Calculated properties

formula & symmetry & case & theory & remark & result & expt. \\
\hline
Rb$_{2}$PdSeS & C2/m, No. 12 & - & r2SCAN+D3(BJ) & doubtful: it includes the strain energy of another functional's geometry & E$_{form}$ -1.08 eV/atom & - \\
Rh$_{3}$Al & I4/mmm, No. 139 & - & PBEsol & - & phonon-induced electrical resistivity parallel to the basal plane at 300 K 32.95 micro-ohm cm; ρ$_{ph}$(300 K) along c 45.45 micro-ohm cm; electron-phonon coupling parameter 0.393; electron mean free path λ (300 K) 5.389 nm & - \\
InGeS$_{3}$ & C2/m, No. 12 & - & rVV10 & - & arithmetic mean of the Voigt and Reuss shear moduli 14.86 GPa; modulus of elasticity (Hill average) 38.97 GPa; ν$_{VRH}$ 0.312 & - \\
K$_{2}$NaIrH$_{6}$ & Fm-3m, No. 225 & - & AK13 & - & effective mass of electrons 0.79 m_e & - \\
YNi & Pm-3m & - & r2SCAN & - & density of states within about 0.2 eV of the Fermi energy 0.646 states/eV per atom; average v$_{F}$ 6.425 10⁵ m/s; intraband plasma frequency ω$_{p}$ (isotropic average) 6.149 eV; direction-averaged resistivity scaling figure of merit (ρ$_{0λ}$) 8.485 10⁻¹⁶ Ω m² & - \\
ordered SiSe$_{1.5}$S$_{0.5}$ & P2$_{1}$, No. 4 & - & r2SCAN+D3(BJ) & - & effective mass of electrons 0.63 m_e & - \\
ZnGeN$_{2}$ & R-3m, No. 166 & - & DSH & - & calculated band gap E$_{g}$ 2.27 eV & ZnGeN2 (Pna21): band gap = 3.4 eV (photoluminescence) \\
CsNaSe & P4/nmm, No. 129 & at the lattice parameters of RbNaSe & PBEsol & - & calculated lowest direct bandgap 2.519 eV & - \\
zinc-blende SrO & - & - & r2SCANh & - & calculated band gap E$_{g}$ 3.62 eV & SrO (Fm-3m): band gap = 5.8 eV \\
Ti2CoAl8 & P4/mmm & - & r2SCAN & - & calculated band gap E$_{g}$ 0.00 eV & - \\
ZrScRu$_{2}$Co$_{4}$C$_{2}$ & I4/mmm, No. 139 & - & MACE-MPA-0 (machine-learned potential) & - & mean atomic volume 12.0 Å^3/atom & - \\
MgBiSbF$_{8}$ & Cm, No. 8 & - & HSE06+D3(BJ) & - & mean atomic volume 14.0 Å^3/atom & - \\
Lu$_{2}$NBi & P4/nmm, No. 129 & - & MACE-MPA-0 (machine-learned potential) & without LO-TO splitting & highest optical phonon frequency at Γ 520 cm⁻¹ & - \\
Na$_{2}$HfTeO$_{6}$ & R-3, No. 148 & - & MACE-MPA-0 (machine-learned potential) & - & bulk elastic modulus 126 GPa & - \\
Ta$_{2}$O$_{5}$ & Cmmm, No. 65 & biaxially strained by +1% in the (001) plane & HSE06 & - & calculated lowest direct bandgap 4.220 eV & unstrained Ta2O5 (Amm2): band gap = 4.0 eV (powder, diffuse reflectance) \\
LaMoO$_{4}$ & C2/c, No. 15 & - & PBEsol+DMFT & - & largest persistent d-electron local moment in the paramagnet 0.816 μ_B; largest instantaneous d-shell magnetic moment 1.639 μ_B; mass enhancement m*/m 3.038 & - \\